HSE06@PBE gives the (11-20) surface of NaNbO3 (R3c) (11.0 Å film) a calculated E_g (direct) of 4.423 eV. When bulk NaNbO3 (Pbcm) is measured, the smallest direct gap is 4.45 eV (295 K, spectroscopic ellipsometry). r2SCAN predicts that a 2D sheet of hexagonal MoTe₂ (2-layer-thick film) has a calculated E_g (direct) of 1.168 eV. In experiments on bulk MoTe2 (P63/mmc), the smallest direct gap is 1.03 eV (room-temperature photoluminescence). SCAN predicts that TiSiO4 (Cmmm) has a calculated E_g (direct) of 1.500 eV. PBE predicts that the InAlO₃(010) surface (Cc) (6.1 Å thick layer) has a calculated E_g (direct) of 2.059 eV. revTPSS predicts that the ordered In₀.₇₅Al₀.₂₅As(010) surface (Cm) (10.5 Å thick layer) has a calculated E_g (direct) of 1.138 eV. HSE06 gives the Ge₂BiSbTe₅(010) surface (Cm) (12.3 Å thick layer) (remark: doubtful: the step to a band edge, which was taken from another method's bands, may not hold here) a calculated E_g (direct) of 1.193 eV. HSE06@PBE gives the hexagonal CdTe(112̄0) surface (9.4 Å thick layer) a calculated E_g (direct) of 2.205 eV. When CdTe (wurtzite, P63mc) is measured, the band gap is 1.53 eV (nanostructure, micro-photoluminescence). HSE06@PBE predicts that the (110) surface of zinc-blende GaP (F-43m) (11.5 Å film) has a calculated E_g (direct) of 2.441 eV. As measured, bulk GaP (F-43m) has a smallest direct gap of 2.76 eV (300 K). HSEsol gives the Cu₂GaAlO₄(001) surface (Pnnm) (5.8 Å thick layer) a calculated E_g (direct) of 2.578 eV. HSE06@PBE gives the ordered Si₀.₅Ge₀.₅O₂(100) surface (P4̄2₁m) (4.4 Å thick layer) a calculated E_g (direct) of 5.633 eV. r2SCAN predicts that the Ga₃As₂P(100) surface (I4̄m2) (4.0 Å thick layer) has a calculated E_g (direct) of 1.888 eV. rVV10 gives gallite (CuGaS₂) a calculated E_g (direct) of 0.471 eV. Measurements on CuGaS2 (I-42d) find a band gap of 2.43 eV (chalcopyrite). HSE06@PBE predicts that the (11-20) surface of BiSb (R3m) (4.5 Å film) (remark: doubtful: the step to a band edge, which was taken from another method's bands, may not hold here) has a calculated E_g (direct) of 0.313 eV. PBEsol gives the YNbO₄(001) surface (P2/c) (10.6 Å thick layer) a calculated E_g (direct) of 3.541 eV. Experiment gives bulk YNbO4 (C2/c) an optical gap of 4.3 eV (luminescence excitation spectrum). HSE06@PBE predicts that MoSSe (Cm) has a calculated E_g (direct) of 1.838 eV. WC gives a thin film exposing the (0001) face of Rb₃Bi (thickness of about 12 Å, with substitution of the outermost Rb by Cs) a calculated E_g (direct) of 0.300 eV. PBE+D3 gives ordered Mg₀.₅Zn₀.₅Se (P3m1) a calculated E_g (direct) of 1.562 eV. rev-vdW-DF2 predicts that a 2D sheet of O1-NiO₂ (1L) has a calculated E_g (direct) of 1.506 eV. r2SCAN gives the MgGeN₂(112̄0) surface (R3m) (6.4 Å thick layer) a calculated E_g (direct) of 1.309 eV. As measured, MgGeN2 (Pna21) has a band gap of 4.28 eV (film, optical transmittance). LDA predicts that SnPtS₄ (C2/m) has a calculated E_g (direct) of 1.156 eV. HSE06 gives ordered Hg₀.₅Zn₀.₅Se (P3m1) a calculated E_g (direct) of 0.827 eV. PBE+D3 gives SnSe2 (I-42d) a calculated E_g (direct) of 1.065 eV. In the lab, SnSe2 (CdI2 type, P-3m1) shows a smallest direct gap of 1.62 eV (single crystal, 300 K, forbidden direct transitions, optical absorption edge). PBEsol predicts that the FePdAs₂Se₂(100) surface (P2₁) (5.8 Å thick layer) (remark: doubtful: the gap is so narrow that the bands may be crossed or inverted) has a calculated E_g (direct) of 0.036 eV. PBE predicts that the InGaAsSb(100) surface (Pmm2) (10.9 Å thick layer) has a calculated E_g (direct) of 0.444 eV.